Simulation summary

| Formula | Space group | System | Method | Result | experiment |
|---|---|---|---|---|---|
| GaIn5N6 | R3 | - | r2SCAN | density 6.780 g/cm3; average distance from each atom to its closest neighbor 2.071 angstrom; a 6.045 angstrom; unit cell dimension c 16.90 angstrom; mean distance between the gallium site and the 4 closest atoms 1.982 angstrom | - |
| beta-Si3N4 | P63/m | started as P63/m | PET-OMat-S+D3(BJ) (machine-learned potential) | atomic volume 10 Å³ per atom | volume = 10.39 Å³/atom (200 K, diffraction) |
| Cr2NbTiC2 | P4mm | on the lattice of TiWCr2C2 | LDA | density of states N(E) averaged over approximately EF ± 0.2 eV 0.418 states/eV per atom | - |
| WTi3C4 | Pm-3m | - | rSCAN | density of states N(E) averaged over approximately EF ± 0.2 eV 0.307 states/eV per atom | - |
| Zr2LaKO6 | Fm-3m | - | PBEsol | lowest zone-center optical phonon frequency (negative if imaginary) -253.8 cm^-1; mean high-frequency relative permittivity 5.113; directionally averaged long-wavelength refractive index 2.261; double refraction (ne − no) 0.000 | - |
| YS | Fm-3m | on the lattice of YSe | LDA | density of states N(E) averaged over approximately EF ± 0.2 eV 0.485 states/eV per atom; avg. Fermi velocity vF 8.331 10⁵ m/s | - |
| Al11W2Ti3 | P4mm | -2.4% uniaxial strain along [110] | PET-OMat-S (machine-learned potential) | atomic volume 15 Å³ per atom | - |
| TaAgO3 | Pm-3m | - | PBE | atomic volume 13 Å³ per atom | TaAgO3 (R3c): volume = 12.10 Å³/atom (diffraction) |